* wurtzite-derived ZnSiN₂, (001) biaxial strain, ε = +0.5%: GGA-PBEsol (remark: without LO-TO splitting) highest zone-center phonon 916 cm⁻¹
* Sn₄SSe₂Te [C2/m], constrained to the Pb₄SSe₂Te lattice: GGA-PBEsol (remark: without LO-TO splitting) highest zone-center phonon 148 cm⁻¹
* Zr₂Co [I4/mcm]: EAM (force field) (remark: doubtful: it relaxed to a cell whose proportions differ from the given one's by over 8%; without LO-TO splitting) highest zone-center phonon 267 cm⁻¹
* ZnHg₃Se₄ [I4̄2m]: GGA-PBEsol (remark: without LO-TO splitting) highest zone-center phonon 204 cm⁻¹
* 2H-TaSe₂ [P6₃/mmc], ε = +1.6% along [11̄00], all other strain components zero: rev-vdW-DF2 (remark: without LO-TO splitting) highest zone-center phonon 254 cm⁻¹
* Pt₂AuZn₃ [P4/mmm]: HSE06 hybrid DFT (remark: without LO-TO splitting) highest zone-center phonon 209 cm⁻¹
* Sn₅SSe₂Te₂ [R3m]: GGA-PBEsol (remark: without LO-TO splitting) highest zone-center phonon 193 cm⁻¹
* Sc2MnOs2Sn [P-3m1]: GGA-PBEsol (remark: without LO-TO splitting) highest zone-center phonon 269 cm⁻¹
* LaScPt₂ [Amm2], constrained to the LaYPt₂ lattice: PET-MAD-S 1.6 (machine-learned potential) (remark: without LO-TO splitting) highest zone-center phonon 158 cm⁻¹
* sphalerite ZnTe, shear strain of +1.5% between the [001] and [110] directions: PBEsol+U (remark: without LO-TO splitting) highest zone-center phonon 183 cm⁻¹; vs observed: unstrained ZnTe (zinc blende, F-43m): highest zone-centre phonon = 177 cm⁻¹ (single crystal, 300 K, off-resonance Raman)
* Y₂Mn₂Ga [Cmmm]: MACE-MPA-0 (machine-learned potential) (remark: without LO-TO splitting) highest zone-center phonon 213 cm⁻¹
* Fr2MgH4 [I4/mmm]: r2SCAN meta-GGA (remark: without LO-TO splitting) highest zone-center phonon 1066 cm⁻¹
* K₂Na₂SiO₄ [C2/m]: r2SCAN+D3(BJ) (remark: without LO-TO splitting) highest zone-center phonon 691 cm⁻¹
* BaInCu2 [R3m]: SevenNet-l3i5 (machine-learned potential) (remark: without LO-TO splitting) highest zone-center phonon 165 cm⁻¹
* LiMgTlO3 [Imm2]: MACE-MPA-0+D3(BJ) (machine-learned potential) (remark: without LO-TO splitting) highest zone-center phonon 522 cm⁻¹
* Mg3GeN [Pm-3m]: r2SCAN meta-GGA (remark: without LO-TO splitting) highest zone-center phonon 529 cm⁻¹
* orthorhombic black P, ε = -2.25% along [100], all other strain components zero: r2SCAN+D3(BJ) (remark: without LO-TO splitting) highest zone-center phonon 498 cm⁻¹; vs observed: unstrained P (orthorhombic A17 black phosphorus, Cmce): highest zone-centre phonon = 467 cm⁻¹ (Raman)
* NaRbSeO₄ [I4̄]: GGA-PBEsol (remark: without LO-TO splitting) highest zone-center phonon 851 cm⁻¹
* NaAgHgGeSSe3 [P1], -2% biaxial strain in the (010) plane: r2SCAN meta-GGA (remark: without LO-TO splitting) highest zone-center phonon 368 cm⁻¹
* FeCu₂Sn₄ [I4/mmm]: HSE03 (remark: without LO-TO splitting) highest zone-center phonon 182 cm⁻¹
* PtN₂ [Pa3̄]: GGA-PBEsol (remark: without LO-TO splitting) highest zone-center phonon 914 cm⁻¹; vs observed: highest zone-centre phonon = 892 cm⁻¹ (Raman)
* HgMn4S2Te3 [R3m]: MACE-MPA-0 (machine-learned potential) (remark: not the ground state; without LO-TO splitting) highest zone-center phonon 283 cm⁻¹
* Ni2AgAu [P2/m]: HSE06 hybrid DFT (remark: doubtful: the cell isn't fully relaxed; without LO-TO splitting) highest zone-center phonon 215 cm⁻¹
* CsCuS [Cmcm]: AM05 (remark: without LO-TO splitting) highest zone-center phonon 426 cm⁻¹
* FeGa₂Si [P6₃/mmc], (0001) in-plane biaxial strain of -3.6%, no out-of-plane cell relaxation: PET-OMat-S (machine-learned potential) (remark: without LO-TO splitting) highest zone-center phonon 443 cm⁻¹
* RbKNaBi [F4̄3m]: DFT-LDA (remark: without LO-TO splitting) highest zone-center phonon 127 cm⁻¹
* LaAgIn₅ [P4/mmm]: GGA-PBEsol (remark: without LO-TO splitting) highest zone-center phonon 159 cm⁻¹
* HgPbSe₂ [Pmc2₁]: GGA-PBEsol (remark: without LO-TO splitting) highest zone-center phonon 182 cm⁻¹
* CaMg₂H₆ [P4/mmm], (110) in-plane biaxial strain of +2.4%, no out-of-plane cell relaxation: GGA-PBEsol (remark: without LO-TO splitting) highest zone-center phonon 1576 cm⁻¹
* YHf₂N₃ [P3̄m1], [0001] axis strained uniaxially by +1%: r2SCAN meta-GGA (remark: without LO-TO splitting) highest zone-center phonon 522 cm⁻¹
* HfZrPt₂Ga₄ [Amm2], P = 12 GPa: r2SCAN meta-GGA (remark: without LO-TO splitting) highest zone-center phonon 280 cm⁻¹
* Zn2SSe [P-4m2], at 3 GPa: GGA-PBEsol (remark: without LO-TO splitting) highest zone-center phonon 330 cm⁻¹